Calculated properties

Ga4HgSb4Te in R3m, (11-20) surface by r²SCAN+rVV10 → ionization energy 4.84 eV
SiO2 in I-42d, interstitial C by r²SCAN (remark: with one O atom pushed out of its site, with the framework broken) → binding energy of a single interstitial C atom -4.55 eV
AgInW2O8 (silver indium tungsten oxide) in P2/c, neutral O monovacancy, O-rich conditions by r²SCAN → defect formation enthalpy ΔHf 4.30 eV
Ga2SiSe in I-42d, (110) surface by band alignment (HSE06, as a correction to r²SCAN+rVV10) (remark: about 0.5 eV less on a face of like energy) → OER driving force of photogenerated holes at pH 7 from HSE06 0.12 eV, lower of the HER and OER driving forces at pH 7 for the most stable facet (HSE06) 0.12 eV
Rb2Pb2O3 in I213, (100) surface by r²SCAN+rVV10 → surface energy γ 0.53 J/m^2
intermetallic CoAl5 in I4/mcm by GGA-PBEsol → D_calc 3.52 g/cc, E_compound − E_competing phases 41 meV atom⁻¹, electronic density of states at the Fermi level N(EF) 0.30 per eV per atom
Mg2SnN (magnesium tin nitride) in P6_3/mmc, (0001) surface by r²SCAN (remark: on the Sn side of (0001), nearest to Sn) → dissociative adsorption barrier of gas-phase H2 (r2SCAN) 0.99 eV, r2SCAN final-state (FS) energy of H2 split into neighbouring adsorbates 0.36 eV, TS energy for H2 bond scission calculated with the r2SCAN meta-GGA 0.99 eV
intermetallic Y2Rh3Al in R-3m by r²SCAN+rVV10 → D_calc 8.09 g/cc, E_compound − E_competing phases 24 meV atom⁻¹, atomisation energy per atom 5.92 eV per atom, electronic density of states at the Fermi level N(EF) 0.41 per eV per atom
Lu2Co3Al in R-3m, (11-23) surface by r²SCAN → electron work function 3.59 eV
Co8Ni in I4/mmm by r²SCAN → elongation ratio of the Wulff shape 1.007, flatness of the minimum-surface-energy crystal shape 1, ⟨γ⟩_Wulff 2.41 J/m^2, formation energy at a particle size of 5 nm 0.216 eV per atom, sphericity (Wulff construction) 0.94
Ca5Ti2N6 (calcium titanium nitride) in C2/c, (111) surface by r²SCAN → surface energy γ 1.14 J/m^2
Ni4Pt5 in C2/m by r²SCAN+rVV10 → maximum on-site magnetic moment 0.97 μB, Js 0.54 T, absolute value of the spin polarization at EF 69 %, FM stabilisation energy against the most favourable competing order 55 meV per magnetic atom
Ca2BeN2 (calcium beryllium nitride) in I4/mmm by r²SCAN → cell volume per atom 14.4 Å³ per atom
Zr3InS in Cmcm, (131) surface by r²SCAN+rVV10 → surface energy γ 1.66 J/m^2
CoAs2O6 in P-31m by r²SCAN → cell volume per atom 9.9 Å³ per atom
MoN2 (molybdenum nitride) in P-6m2 by r²SCAN → bulk modulus B 349 GPa [experiment: MoN2 (3-layer polytype, R3m): bulk modulus = 77 GPa (powder, 300 K, synchrotron XRD in diamond-anvil cell)]
intermetallic Mg3Ni2Ga in Fd-3m, (111) surface by r²SCAN (remark: on (111), next to Mg and Ni) → dissociative adsorption barrier of gas-phase H2 (r2SCAN) 0.506 eV, r2SCAN final-state (FS) energy of H2 split into neighbouring adsorbates -0.79 eV, TS energy for H2 bond scission calculated with the r2SCAN meta-GGA 0.51 eV
LiCuO in I4/mmm by HSE → theoretical Eg 2.43 eV
Ba5Y8Zn4O21 (barium yttrium zinc oxide) in I4/m by a search for hops corrected in HSE06 (with a learned potential, which alone relaxed some or all structures) → HSE06 diffusion barrier for interstitial copper along the most favourable path 0.458 eV
intermetallic Tb2In3Sn3 in Pmmm by r²SCAN+rVV10 → ΔEf -0.54 eV per atom
NaHgGe (sodium mercury germanide) in P2_1/c by DFT-LDA → bulk modulus B 37 GPa
Sc4Te2Se in R-3m, (10-17) surface by r²SCAN → surface energy γ 0.36 J/m^2
TiNiSi-type NiMnSi by r²SCAN+rVV10 → maximum on-site magnetic moment 3.12 μB, Js 0.99 T, absolute value of the spin polarization at EF 1 %, FM stabilisation energy against the most favourable competing order 58 meV per magnetic atom [experiment: net moment = 0.873 μB/atom]
RuAsS in P2_1 by r²SCAN+rVV10 → total magnetic moment per atom 0.00 μB/atom
Hf2InN (hafnium indium nitride) in P6_3/mmc, (10-11) surface by r²SCAN → surface energy γ 1.60 J/m^2
face-centered cubic Os, (111) surface by r²SCAN → electron work function 5.28 eV [experiment: Os (P63/mmc): work function = 5.9 eV]
Bi15Sc16TcO48 (bismuth scandium technetium oxide) in R3 by r²SCAN → cell volume per atom 13.6 Å³ per atom
α-B by r²SCAN+rVV10 → total magnetic moment per atom 0.00 μB/atom
Li2Mg2Ag5 in I4/mmm by r²SCAN → modulus of elasticity in shear 16 GPa, Young's modulus 43 GPa
TaV2W2Si10 (tantalum vanadium tungsten silicide) in I4/mmm, (001) surface by r²SCAN → surface energy γ 2.21 J/m^2
Ca2Cu2HfS5 in C2/m, (101) surface by the study of adsorption in HSE06+D4 (starting from r²SCAN's structures) (remark: at this coverage) → hydrogen adsorption energy E_ads at the HSE06-D4 level 0.12 eV
intermetallic ScPdAg2 in I4/mmm, (110) surface by r²SCAN → surface energy γ 1.46 J/m^2